DFT results

formula, symmetry, case, measured, method, remark, result
(1 1 0) zinc-blende gallium(III) arsenide surface, "F-43m, cubic", film thickness 18.4 Å, "bulk GaAs (zincblende, F-43m): band gap 1.41 eV (300 K, variable-angle spectroscopic ellipsometry)", r²SCAN, -, calculated minimum direct energy gap 1.250 eV
(11-20) TiSi3C4 surface, "P3m1, trigonal", film thickness 6.3 Å, -, AM05, doubtful: it includes the strain energy of another functional's geometry, surface energy γ 2.4 J m⁻²
BaSrTi2O6 (BST50), "I4mm, tetragonal", "F-for-O substitution (F_O) (6-fold site), 1 of 24 replaced", -, GGA-PBEsol, -, energy of substitution -0.6 eV
MgZnO2, R-3m, "(11-20) surface, 9.0 Å film", -, GGA-PBE, doubtful: it includes the strain energy of another functional's geometry, surface energy γ 1.7 J m⁻²
HfSiO4 (hafnium orthosilicate), "Cmmm, orthorhombic", "(0 1 0) facet, film thickness 13.0 Å", -, GGA-PBEsol, -, electron affinity (EA) 5.7 eV
KBa3, "P63/mmc, hexagonal", -, -, GGA-PBEsol, -, formation energy per atom 0.1 eV atom⁻¹
GeSiO4, "I-4, tetragonal", "neutral Ge vacancy defect (Vac_Ge), 30-atom simulation cell", -, GGA-PBEsol, -, calculated widest band gap in the vicinity of the Fermi level 3.266 eV; calculated gap between the highest occupied and lowest unoccupied levels 3.266 eV
LiAlSi, "P4/nmm, tetragonal", -, LiAlSi (F-43m): volume 17.38 Å³/atom (diffraction), MACE-MPA-0 (machine-learned potential), -, cell volume per atom 17 A^3/atom
Tl2ZnI2Cl2, "P21, monoclinic", -, -, PET-OMAD-S (machine-learned potential), -, bulk modulus 13 GPa
Be3ZnO4, -, "(010)-cut slab, thickness t ≈ 10 Å (ordered-cell indices), S substitution at the outermost O sites", -, DFT-LDA, -, work function φ 5.3 eV
(0 1 0) LiC surface, "Immm, orthorhombic", film thickness 12.0 Å, -, HSE, -, calculated minimum direct energy gap 4.117 eV
ZrSeTe, P3m1, "sheet, 1 layer", -, PBE+D3(BJ), doubtful, work function φ 4.9 eV
Li4SrN2, I41/amd, -, -, SCAN, -, directionally averaged hole effective mass (harmonic mean) 4.481 m₀
Bi3SbTe6, -, "Pb-for-Bi substitution (Pb_Bi) (site 1 of 3) in a sheet, 1 of 6 replaced", -, PBEsol+D3(BJ), -, work function φ 5.3 eV
HfZrTiSnS8, -, two-dimensional structure, -, GGA-PBEsol, -, average nearest-neighbor distance 2.483 angstrom; vertical height h between the lowest and highest atoms 3.094 angstrom; cell parameter a 3.563 angstrom; cell parameter along the b axis 12.42 angstrom; average distance between Hf and its 6 nearest neighbours 2.537 angstrom; average distance between Zr and its 6 nearest neighbours 2.538 angstrom
Sn, P63/mmc, "(0001) surface, 15.1 Å film, hydrogen-capped", -, r²SCAN, -, electron affinity (EA) 4.4 eV
TiAl3C3, "P63/mmc, hexagonal", "As-for-C substitution (As_C) (3-fold site), 1 of 18 replaced", -, DFT-LDA, doubtful: it includes the strain energy of another functional's geometry, energy of substitution 0.7 eV
ScTaGa2As2, F222, "(110) surface, 6.6 Å film", -, GGA-PBEsol, -, surface energy γ 1.3 J m⁻²
vacancy-ordered double perovskite cesium chloroplatinate, "Fm-3m, cubic", -, -, GGA-PBEsol, -, directionally averaged hole effective mass (harmonic mean) 3.310 m₀; largest normal-mode wavenumber at the simulation cell's Brillouin-zone center 333.5 1/cm
TiNbRu2, P4/mmm, "(110) surface, 4.3 Å film", -, GGA-PBE, -, work function φ 4.4 eV
Ni2GeSi, P21/m, "neutral Ni vacancy (site 1 of 2), 32-atom cell, from the pure elements", -, r²SCAN, doubtful: it includes the strain energy of another functional's geometry, formation energy 1.8 eV
CoNiSi4, P4/mmm, "neutral Ni vacancy, under -2% of biaxial strain in the (001) plane, 24-atom cell", -, PW91, -, electronic density of states near the Fermi level (within about 0.4 eV) 0.241 states/eV per atom
galena (lead(II) sulfide), "Fm-3m, cubic", "(1 1 0) facet, film thickness 14.6 Å", PbS (Fm-3m): ionisation energy 5 eV (photoemission threshold), r²SCAN, -, VBM depth below vacuum 4.3 eV
Ti5VN6, "C2/m, monoclinic", -, -, r2SCAN+rVV10, doubtful: it includes the strain energy of another functional's geometry, formation energy per atom -1.9 eV atom⁻¹
In4Al3GaP8, "P3m1, trigonal", -, -, RPBE, -, directionally averaged hole effective mass (harmonic mean) 0.318 m₀
MoReS4, "Pm, monoclinic", "two-dimensional structure, 3 layers thick", -, PBE+D3(BJ), -, work function φ 4.5 eV
CaCu5-type YNi5, -, -, -, DFT-LDA, -, net magnetic moment μ 0.0 Bohr magnetons per atom
InAl6P5As2, "Imm2, orthorhombic", -, -, rSCAN, doubtful: it includes the strain energy of another functional's geometry, formation energy per atom -0.7 eV atom⁻¹
ScInN2, R-3m, "(11-20) surface, 14.8 Å film", -, DFT-LDA, doubtful: it includes the strain energy of another functional's geometry, surface energy γ 2.4 J m⁻²
In2H2Cl3F, Fmmm, -, -, PET-MAD-S 1.6 (machine-learned potential), -, bulk modulus 53 GPa
Ta, -, "(110) film, about 9 Å thick, with Mo for the outermost Ta", -, GGA-PBEsol, -, work function φ 4.5 eV
MgSnGeSiN4, "P1, triclinic", -, -, SevenNet-0 (machine-learned potential), -, Debye temperature from elastic constants 456.2 K